According to PBEsol, ordered Mg<sub>0.25</sub>Zn<sub>0.75</sub>Te (space group Pm) (remark: doubtful) has an average electronic part of the relative permittivity of 7.949 and a direction-averaged n(0) of 2.819. At the AM05 level, Bi<sub>2</sub>CaO<sub>6</sub>Ti (space group R3) (pressurized to 6 GPa) shows an average electronic part of the relative permittivity of 6.438, a direction-averaged n(0) of 2.537 and an optical anisotropy Δn (n<sub>e</sub> − n<sub>o</sub>) of -0.152. At the r2SCAN+D3(BJ)-ATM level, AgBiCl<sub>6</sub>Cs<sub>2</sub> double perovskite shows an average electronic part of the relative permittivity of 3.834, a direction-averaged n(0) of 1.958 and an optical anisotropy Δn (n<sub>e</sub> − n<sub>o</sub>) of 0.000. Experiment gives GeN2Zn (Pna21) a refractive index of 2.34 (film, at 632.8 nm, in the basal plane, TM guided mode, assumed to be n_y). According to SG4, β-NaFeO2-type GeN<sub>2</sub>Zn has an average electronic part of the relative permittivity of 6.047 and a direction-averaged n(0) of 2.459. Experimentally, Ge3N4 (Fd-3m) has a refractive index of 2.4 (Brillouin scattering combined with laser ultrasonics). At the r2SCAN level, γ-Ge<sub>3</sub>N<sub>4</sub> shows an average electronic part of the relative permittivity of 6.312, a direction-averaged n(0) of 2.512 and an optical anisotropy Δn (n<sub>e</sub> − n<sub>o</sub>) of 0.000. According to PBEsol, KLi<sub>2</sub>S<sub>2</sub>SbSe<sub>2</sub> (space group Fmm2) has an average electronic part of the relative permittivity of 5.244 and a direction-averaged n(0) of 2.290. According to HLE16, CdZn3S3Se (space group P3m1) has an average electronic part of the relative permittivity of 4.550 and a direction-averaged n(0) of 2.133. At the r2SCAN level, RbVOCl4 (space group C2) shows an average electronic part of the relative permittivity of 3.235 and a direction-averaged n(0) of 1.799. According to PBEsol, YScV2O8 (space group I-4) has an average electronic part of the relative permittivity of 5.636, a direction-averaged n(0) of 2.374 and an optical anisotropy Δn (n<sub>e</sub> − n<sub>o</sub>) of -0.136. According to PBEsol, ordered SnSe<sub>0.5</sub>S<sub>1.5</sub> (space group R-3m) (remark: doubtful) has an average electronic part of the relative permittivity of 8.023 and a direction-averaged n(0) of 2.833. According to PBEsol, BiOPSr<sub>4</sub> (space group I4mm) (remark: doubtful) has an average electronic part of the relative permittivity of 8.652 and a direction-averaged n(0) of 2.942. According to r2SCAN, AuKO<sub>8</sub>Se<sub>2</sub> (space group P-1) (remark: doubtful: the cell's symmetry or starting geometry may have kept it from a lower structure) has an average electronic part of the relative permittivity of 2.937.